DFT results

We ran DFT (r2SCAN) on Na3 Ni1 O3 (P-1) and found that its theoretical least direct gap is 1.31 eV.

When In1 Se2 Y1 (Amm2) is calculated with HSEsol, the theoretical least direct gap is 0.36 eV and the density is 6.44 g/cm³.

Measurements on ZrNCl (R-3m) find a smallest direct gap of 3.4 eV (at an unstated temperature, by optical absorption). When zirconium chloronitride (R-3m) is calculated with hybrid DFT (HSE06), the theoretical least direct gap is 3.17 eV.

We ran HSEsol on H1 La1 S1 (P63/mmc) and found that its theoretical least direct gap is 2.99 eV, its density is 5.45 g/cm³ and its energy above competing phases is -108 meV/atom.

We ran hybrid DFT (HSE06) on Bi2 Mn2 Se5 (P-3m1) and found that its theoretical least direct gap is 1.58 eV.

When Sr2BiFeO6 (R3) is calculated with r2SCAN+U, the theoretical least direct gap is 0.90 eV.

When K1 Mn1 S2 (I-42d) is calculated with DFT (r2SCAN), the theoretical least direct gap is 0.46 eV.

We ran r2SCAN+U on Fe1 O7 Re1 Si1 (R3) and found that its theoretical least direct gap is 2.58 eV.

When potassium tetrafluoroargentate (I4/mcm) is calculated with DFT (r2SCAN), the theoretical least direct gap is 2.28 eV.

We ran hybrid DFT (HSE06) on S4 Tl1 V2 (Imm2) and found that its theoretical least direct gap is 1.12 eV.

When barium squarate (I4/mcm) is calculated with PBE0, the theoretical least direct gap is 5.05 eV, the density is 3.26 g/cm³ and the energy above competing phases is 320 meV/atom.

When Co2 Ni1 O6 (C2/m) is calculated with r2SCAN+U, the theoretical least direct gap is 1.67 eV.

In experiments on PbPtF6 (BaGeF6 type, R-3m), the density is 7.98 g/cm³ (powder). We ran hybrid DFT (HSE06) on PbPtF6 (R-3) and found that its theoretical least direct gap is 4.56 eV and its density is 7.80 g/cm³.

We ran hybrid DFT (HSE06) on Bi1 In1 S4 Tl2 (C2/c) and found that its theoretical least direct gap is 1.83 eV.

We ran hybrid DFT (HSE06) on Cs2TeF6 (Fm-3m) and found that its theoretical least direct gap is 5.51 eV, its density is 3.92 g/cm³ and its energy above competing phases is 60 meV/atom.

We ran r2SCAN0 on Ca1 F6 Li2 Mg1 (R3) and found that its theoretical least direct gap is 11.19 eV, its density is 2.95 g/cm³ and its energy above competing phases is 61 meV/atom.

When I4 K2 Pt1 (P4/mmm) is calculated with hybrid DFT (HSE06), the theoretical least direct gap is 2.22 eV.

We ran hybrid DFT (HSE06) on lithium metaantimonate (R-3) and found that its theoretical least direct gap is 4.76 eV.

When Tl3VO4 (R3m) is calculated with hybrid DFT (HSE06), the theoretical least direct gap is 3.84 eV.

When LuHfTaO6 (P-1) is calculated with hybrid DFT (HSE06), the theoretical least direct gap is 5.58 eV, the density is 9.95 g/cm³ and the energy above competing phases is 31 meV/atom.

When Sr2ZnAs2 (Pmmn) is calculated with DFT-PBE, the theoretical least direct gap is 0.17 eV.

We ran hybrid DFT (HSE06) on Fe2 Ga2 S5 (P-3m1) and found that its theoretical least direct gap is 2.11 eV.

Experiment gives Al2Te3 (hexagonal) a density of 4.5 g/cm³ (298 K). Experiment gives Al2Te3 (wurtzite, P63mc) an optical gap of 2.2 eV (300 K). When dialuminum tritelluride (Cc) is calculated with hybrid DFT (HSE06), the theoretical least direct gap is 2.29 eV and the density is 4.45 g/cm³.

When Cu1 F7 Fe1 Rb1 (Amm2) is calculated with r2SCAN+U, the theoretical least direct gap is 1.58 eV.